Simulation summary

Q: What does vdW-DF3-opt2 give for uranium diarsenide (space group P4/nmm, no. 129)?
A: The formation energy is -0.7 eV/atom.
Measurements on it find a formation enthalpy of -251 kJ/mol (298 K).

Q: What does PBE give for lead tetraborate (space group Pmn21, no. 31)?
A: The lattice constant a is 10.965 Å, the lattice constant b is 4.502 Å and the lattice constant c is 4.292 Å.
Experiment gives PbB4O7 (Pmn21) a = 10.86, b = 4.463, c = 4.251 Å (293 K, diffraction, on the paper's own axes).